DFT results

With HSE06 hybrid DFT, we obtain for MnAl4As4Se (R3m) a theoretical electronic band gap of 2.0 eV.
Calculations on Cu2ZrTe2Se (C2/m) with HSE06 hybrid DFT yield a theoretical electronic band gap of 0.7 eV.
Calculations on Ba4Bi2Te (I-42d) with HSE06 hybrid DFT yield a theoretical electronic band gap of 1.4 eV.
With HSE06 hybrid DFT, we obtain for TlScSe2 (P63/mmc) a theoretical electronic band gap of 1.1 eV.
Calculations on NiBe7 (Fm-3m) with r2SCAN meta-GGA yield a theoretical electronic band gap of 0.0 eV.
With r2SCAN meta-GGA, we obtain for Bi2MnTiO6 (P2_1) a theoretical electronic band gap of 1.1 eV.
With HSE06 hybrid DFT, we obtain for Rb2Pb2O3 (I213) a theoretical electronic band gap of 2.6 eV.
Measurements on Al0.5In0.5P (alloy, F-43m) find a smallest direct gap of 2.69 eV (film, 5 K). Calculations on InAlP2 (I-42d) with DD-r2SCANH with spin-orbit coupling yield a theoretical electronic band gap of 2.5 eV.
Measurements on Th3P4 (I-43d) find a band gap of 0.44 eV (experimental value quoted from Schoenes et al.). Calculations on trithorium tetraphosphide (Th3P4) (I-43d) with HSE06 hybrid DFT yield a theoretical electronic band gap of 0.6 eV.
Calculations on Rb2Se2O7 (C2/c) with HSE06 hybrid DFT yield a theoretical electronic band gap of 5.4 eV.
Calculations on SiTe2O8 (C2) with HSE06 hybrid DFT yield a theoretical electronic band gap of 3.4 eV.
Calculations on AgMgF5 (P-1) with HSE06 hybrid DFT yield a theoretical electronic band gap of 3.1 eV.
Calculations on La12Sc7Ga12SbO48 (R-3) with TASK yield a theoretical electronic band gap of 2.8 eV.
Calculations on Ba3Sn2O5S2 (I4/mmm) with HSE06 hybrid DFT yield a theoretical electronic band gap of 1.6 eV.
With HSE06 hybrid DFT, we obtain for BaAu2SnTe4 (P-421c) a theoretical electronic band gap of 1.4 eV.
With r2SCAN meta-GGA, we obtain for Tb2Al (Pnma) (remark: 4f levels left out) a theoretical electronic band gap of 0.0 eV.
With HSE06 hybrid DFT, we obtain for Sr2Zr7O16 (P-1) a theoretical electronic band gap of 5.3 eV.
Calculations on Be4SeO7 (F-43m) with HSE06 hybrid DFT yield a theoretical electronic band gap of 2.0 eV.
With HSE06 hybrid DFT, we obtain for Ca2Mo3O8 (P63mc) a theoretical electronic band gap of 2.8 eV.
Calculations on Ta6O (Fddd) with r2SCAN meta-GGA yield a theoretical electronic band gap of 0.0 eV.
With HSE06 hybrid DFT, we obtain for boron monoselenide (BSe) (R-3m) a theoretical electronic band gap of 2.6 eV.
Calculations on Mg3HgTe4 (P-43m) with r2SCAN+rVV10 yield a theoretical electronic band gap of 1.6 eV.
Calculations on TmCrS3 (P6_322) with r2SCAN meta-GGA (remark: 4f levels left out) yield a theoretical electronic band gap of 1.6 eV.
Calculations on SrCa3Sb4S8F4 (P1) with r2SCAN+rVV10 yield a theoretical electronic band gap of 0.9 eV.
With r2SCAN meta-GGA, we obtain for Ir3Ga3Ge4 (Im-3m) a theoretical electronic band gap of 0.0 eV.
With r2SCAN meta-GGA, we obtain for YTaIr2Sb2 (Pmn2_1) a theoretical electronic band gap of 1.0 eV.
Calculations on Hg4ZnAs2I4 (I-4) with HSE06 hybrid DFT yield a theoretical electronic band gap of 1.7 eV.
Calculations on Dy3YO6 (Ia-3) with HSE06 hybrid DFT (remark: 4f levels left out) yield a theoretical electronic band gap of 5.6 eV.
Calculations on Sc3AgO (Pm-3m) with r2SCAN meta-GGA yield a theoretical electronic band gap of 0.0 eV.
Measurements on YPdBi (F-43m) find a band gap of 0.1 eV (4.6 K, scanning tunnelling spectroscopy). With r2SCAN meta-GGA, we obtain for half-Heusler YPdBi (F-43m) a theoretical electronic band gap of 0.2 eV.
In the lab, HgI2 (P42/nmc) shows a band gap of 2.13 eV (300 K). Calculations on red mercury diiodide with r2SCAN+rVV10 yield a theoretical electronic band gap of 1.5 eV.
Calculations on Be2PO3N (P21/m) with HSE06 hybrid DFT yield a theoretical electronic band gap of 6.5 eV.